DFT results

crystal; symmetry; system; measured; method; remark; result
alpha-Sn; Fd-3m; -; a = 6.489 Å (alpha), density = 5.769 g/cm³ (α, 293 K); DFT-PBEsol; -; "unit-cell edge length a 6.537 Å; crystallographic density D_x 5.646 g/cc; mean nearest-neighbour distance 2.831 Å"
Se3Y2; Pnma; under biaxial strain of +1% in the (001) plane; -; rev-vdW-DF2; -; average volume per atom 24.5 Å³/atom
γ-Si3N4; Fd-3m; at 4.5 GPa; Si3N4 (beta, P63/m) at ambient pressure: highest zone-centre phonon = 1045 cm⁻¹ (ceramic, 300 K, micro-Raman); DFT-PBEsol; without LO-TO splitting; ω_max(Γ) 973 cm^-1
Ti2VWMn4; R-3m; -; -; DFT (LDA); -; "DOS within ~0.2 eV of E_F 0.640 states/eV per atom; maximum site-projected spin moment 0.000 μ_B"
CoFeNiPt; Pmmm; -; -; EAM (force field); -; average volume per atom 11.7 Å³/atom
WZ InP; -; -; InP (zincblende, F-43m): transverse speed of sound = 3.1 km/s (300 K), Debye temperature = 321 K (0 K); DFT (LDA); -; "transverse elastic wave velocity in the polycrystal 2.624 km s⁻¹; Debye temperature Θ_D from the average sound velocity 300.0 K"
Hg2SSe; P3m1; -; -; PET-OMAD-S+D3(BJ) (machine-learned potential); -; bulk modulus B 59 GPa
BLaTi3; Pm-3m; -; -; DFT (LDA); -; "crystallographic density D_x 5.714 g/cc; mean nearest-neighbour distance 2.383 Å; unit-cell edge length a 4.401 Å; ⟨d⟩ from the Ti site to its 2 NNs 2.201 Å"
BaPPt; P213; +3% axial strain along [111] at fixed cross-section; -; DFT-PBEsol; -; "DOS within ~0.4 eV of E_F 0.412 states/eV per atom; ΔE vs. the undeformed cell 8.570 meV per atom; uniaxial stress (tension positive) 3.987 GPa"
Ag; -; -; a = 4.09 Å (fcc), density = 10.5 g/cm³ (bulk); DFT-PBEsol; -; "unit-cell edge length a 4.052 Å; crystallographic density D_x 10.77 g/cc; mean nearest-neighbour distance 2.865 Å"
rock-salt PbS; -; -; volume = 25.98 Å³/atom (200 K, diffraction); DFT-PBEsol; -; average volume per atom 26.1 Å³/atom
Al2InN6Y3; P3m1; -; -; DFT (LDA); doubtful: it includes the strain energy of another functional's geometry; ΔE_f -1.28 eV per atom
NiSi2; Fm-3m; -0.75% uniaxial strain along [110]; -; MACE-MPA-0 (machine-learned potential); -; "ΔE vs. the undeformed cell 0.338 meV per atom; uniaxial stress (tension positive) -1.066 GPa"
Mn2P; P-62m; spins ferromagnetic; -; LAK; doubtful: it includes the strain energy of another functional's geometry; ΔE_f -0.30 eV per atom
Ge2O8SiSn; C2/m; -; -; DFT-r2SCAN; -; average volume per atom 9.6 Å³/atom
In2SeS; -; sheet; -; WC; doubtful; IP 6.30 eV
ordered In0.5Al0.5N; P3m1; +1% axial strain along [0001] at fixed cross-section; In0.5Al0.5N (alloy, wurtzite, P63mc): optical gap = 2.56 eV (film, sputtered on sapphire, degenerate n-type 10^20-10^21 cm-3, Burstein-Moss shifted); DFT-PBE; -; theoretical E_g (direct) 0.891 eV
MgIr2Si; Fm-3m; -; -; DFT-r2SCAN; -; wavenumber of the lowest-lying optical phonon at the Brillouin zone centre (negative if imaginary) 161.0 cm^-1
rock-salt AgCl; Fm-3m; under biaxial strain of -0.5% in the (001) plane; -; GFN1-xTB (tight binding); doubtful; hole effective mass (harmonic mean over directions) 0.951 mₑ
Bi2GeS2Te2; I-4m2; 4 GPa; -; DFT-PBE; -; average volume per atom 26.6 Å³/atom
Co3Ge4Ni; R3; under biaxial strain of +1.6% in the (0001) plane; -; BLYP; -; average volume per atom 14.4 Å³/atom
ordered PbS0.25Se0.75; P4/mmm; ε_[001] = -3%, uniaxial; -; DFT-r2SCAN; doubtful; ΔE vs. the undeformed cell 12.09 meV per atom
ordered Mg0.5Zn0.5F2; Cmmm; under biaxial strain of -1.5% in the (001) plane; -; PET-OMAD-S (machine-learned potential); -; "ΔE vs. the undeformed cell 2.661 meV per atom; average in-plane stress (σ_xx + σ_yy)/2 (tensile > 0) -2.511 GPa"
hexagonal MoTe2; -; under biaxial strain of +1.5% in the (0001) plane; -; rev-vdW-DF2; -; effective mass of electrons 0.53 mₑ